Calculated properties

We ran SevenNet-0 (machine-learned potential) on ordered Sn₂.₅Si₀.₅C₂ (space group #8) and found that its volume is 18.7 Å3/atom.
We ran HSE06+D3(BJ) on C₂H₆Br₂SSe (space group #14) (pressurized to 0.5 GPa) and found that its volume is 14.1 Å3/atom. As measured, C2H6Br2SSe (P21/c) at ambient pressure has a volume of 14.88 Å³/atom (100 K, diffraction).
When RhSn (space group P213) (at 3 GPa) is calculated with PET-OMAD-S (machine-learned potential), the volume is 16.5 Å3/atom. As measured, RhSn (P213) at ambient pressure has a volume of 16.92 Å³/atom (diffraction).
We ran Stillinger-Weber (force field) on CdZnS2 (space group P-4m2) (-1.6% biaxial strain in the (110) plane) and found that its volume is 21.8 Å3/atom.